Task: estimate the revTPSS result for InAlCTe(11-20) (space group R3m) (7.7 Å film).
Answer: calculated VBM–CBM gap 1.08 eV

Q: What does HSE06@PBE give for Li2NbBiO6(11-20) (space group R-3) (5.2 Å film)?
A: The calculated VBM–CBM gap is 2.70 eV.

Task: estimate the HSE06 result for anti-Ruddlesden–Popper Ca4As2O(100) (4.5 Å film).
Answer: calculated VBM–CBM gap 1.46 eV

Task: estimate the PBE0@PBE result for orthorhombic MgSiN2(010) (space group Pna2_1) (12.9 Å film).
Answer: calculated VBM–CBM gap 5.03 eV
Measurements on bulk MgSiN2 (wurtzite-type superstructure, orthorhombic, Pna21) find a band gap of 5.6 eV (powder, X-ray absorption and emission spectroscopy).

Task: estimate the BLYP result for a (001) film of FeCoNi (about 12 Å thick (on the ordered crystal's own axes), with Ru for the outermost Fe).
Answer: calculated VBM–CBM gap 0.00 eV

Q: What does LDA give for beta-CuBr (space group P63mc)?
A: The calculated VBM–CBM gap is 0.26 eV.
Experiment gives CuBr (cubic, F-43m) a band gap of 2.94 eV (300 K, direct).

Q: What does r2SCAN give for AlBN2(11-20) (space group P3m1) (12.8 Å film)?
A: The calculated VBM–CBM gap is 2.24 eV.

Q: What does PBE give for the (11-20) surface of MoOs (space group P-6m2) (8.3 Å film)?
A: The calculated VBM–CBM gap is 0.00 eV.
Experiment gives bulk MoOs (phase not stated) a band gap of 0 eV (a metal, no gap).

Q: What does PBEsol give for HfZrGe2O8 (space group Pm)?
A: The calculated VBM–CBM gap is 3.95 eV.

Task: estimate the optB86b-vdW result for rutile TiO2 (space group P42/mnm).
Answer: calculated VBM–CBM gap 1.86 eV
Measurements on it find a band gap of 3.0 eV (rutile, direct).

Q: What does PBEsol give for GeSiCSn (space group Cm)?
A: The calculated VBM–CBM gap is 0.00 eV.

Task: estimate the HSE06@PBE result for the (100) surface of HfO2 (space group P42/nmc) (8.9 Å film).
Answer: calculated VBM–CBM gap 4.89 eV
When bulk HfO2 (phase not stated) is measured, the band gap is 5.8 eV.

Q: What does HSE06 give for CdZnS2 (space group R3m)?
A: The calculated VBM–CBM gap is 2.54 eV.

Q: What does PBE give for TaVN2(100) (space group Imm2) (8.6 Å film)?
A: The calculated VBM–CBM gap is 0.00 eV.

Q: What does HSE06 give for a (11-20) film of TaN (about 10 Å thick)?
A: The calculated VBM–CBM gap is 0.00 eV.

Task: estimate the PBE result for YTe(11-20) (space group P6_3/mmc) (6.4 Å film).
Answer: calculated VBM–CBM gap 0.00 eV
As measured, bulk YTe (Fm-3m) has a band gap of 0 eV (a metal, no gap).